DFT (PBEsol) run on Sc2GaAlN4 in P4/mmm (remark: without LO-TO splitting) finished: highest Γ-point phonon frequency = 725 cm^-1
DFT (PBEsol) run on Li₃ClI₂ in Imm2, biaxial ε∥ = +1.5%, (001) plane (remark: without LO-TO splitting) finished: highest Γ-point phonon frequency = 355 cm^-1
DFT (PBEsol) run on Sr₂CoAuO in P4/mmm (remark: without LO-TO splitting) finished: highest Γ-point phonon frequency = 687 cm^-1
HSE06 hybrid DFT run on Ta₃In in P4/mmm (remark: without LO-TO splitting) finished: highest Γ-point phonon frequency = 187 cm^-1
DFT (PBEsol) run on CdZn₅O₆ in C222 (remark: without LO-TO splitting) finished: highest Γ-point phonon frequency = 524 cm^-1
DFT (PBEsol) run on Lu₄Ir₂AgAuC₂ in I4/mmm, sheared by +1.12% between the [100] and [001] axes (remark: without LO-TO splitting) finished: highest Γ-point phonon frequency = 1006 cm^-1
r2SCAN meta-GGA run on Mg₂HgZn₂Te₅ in R3m, sheared by +6.75% between the [0001] and [112̄0] axes (remark: without LO-TO splitting) finished: highest Γ-point phonon frequency = 281 cm^-1
r2SCAN meta-GGA run on Y2CuZnAs2O2 in P-4m2, +2.4% biaxial strain in the (110) plane, other dimensions held (remark: without LO-TO splitting) finished: highest Γ-point phonon frequency = 527 cm^-1
DFT (PBEsol) run on wurtzite BAs in P63mc, +0.5% biaxial strain in the (10-10) plane (remark: without LO-TO splitting) finished: highest Γ-point phonon frequency = 692 cm^-1; vs experimental value: unstrained BAs (zinc blende, F-43m): highest zone-centre phonon = 698 cm⁻¹ (single crystal, 294 K, Raman spectroscopy)
DFT (PBEsol) run on ScAgSeTe in R3̄m, under an applied pressure of 1 GPa (remark: without LO-TO splitting) finished: highest Γ-point phonon frequency = 228 cm^-1
HSE06 hybrid DFT run on NbWMo2Si8 in P4/mmm (remark: without LO-TO splitting) finished: highest Γ-point phonon frequency = 446 cm^-1
PET-OMat-S (machine-learned potential) run on Ti2Pd2GeSi in R3m (remark: without LO-TO splitting) finished: highest Γ-point phonon frequency = 308 cm^-1
DFT (PBEsol) run on In₂Ga₃AlAs₆ in P3m1 (remark: without LO-TO splitting) finished: highest Γ-point phonon frequency = 358 cm^-1
HSE06 hybrid DFT run on Ca₃In₂Ga in Cmmm (remark: without LO-TO splitting) finished: highest Γ-point phonon frequency = 196 cm^-1
DFT (PBEsol) run on TiV₂SiC₄ in P3m1 (remark: without LO-TO splitting) finished: highest Γ-point phonon frequency = 780 cm^-1
SG4 run on AlB₄P₃As₂ in R3m, under an applied pressure of 3 GPa (remark: without LO-TO splitting) finished: highest Γ-point phonon frequency = 780 cm^-1
HSE06 hybrid DFT run on SrAg₅ in F4̄3m, under an applied pressure of 1 GPa (remark: without LO-TO splitting) finished: highest Γ-point phonon frequency = 208 cm^-1
r²SCAN+D3(BJ) run on SnPtS2Se2 in C2/m, +1.6% uniaxial strain along [001] (remark: without LO-TO splitting) finished: highest Γ-point phonon frequency = 322 cm^-1
DFT (PBEsol) run on BaYSe₂F in P4/mmm, biaxial ε∥ = -2%, (001) plane (remark: without LO-TO splitting) finished: highest Γ-point phonon frequency = 423 cm^-1
r2SCAN meta-GGA run on RbTlI₂O₆ in Pm, lattice parameters set to KRbI₂O₆ values (remark: without LO-TO splitting) finished: highest Γ-point phonon frequency = 797 cm^-1
r2SCAN meta-GGA run on B1 hafnium carbide, biaxial ε∥ = +2%, (111) plane (remark: without LO-TO splitting) finished: highest Γ-point phonon frequency = 396 cm^-1
vdW-DF2 run on Rh₂ZnIn in P4/mmm (remark: without LO-TO splitting) finished: highest Γ-point phonon frequency = 171 cm^-1
DFT-LDA run on TiAs₂S₆ in R3 (remark: without LO-TO splitting) finished: highest Γ-point phonon frequency = 396 cm^-1
PET-MAD-S 1.6 (machine-learned potential) run on Zr₃Rh₂AuAl₃ in P6̄2m (remark: without LO-TO splitting) finished: highest Γ-point phonon frequency = 328 cm^-1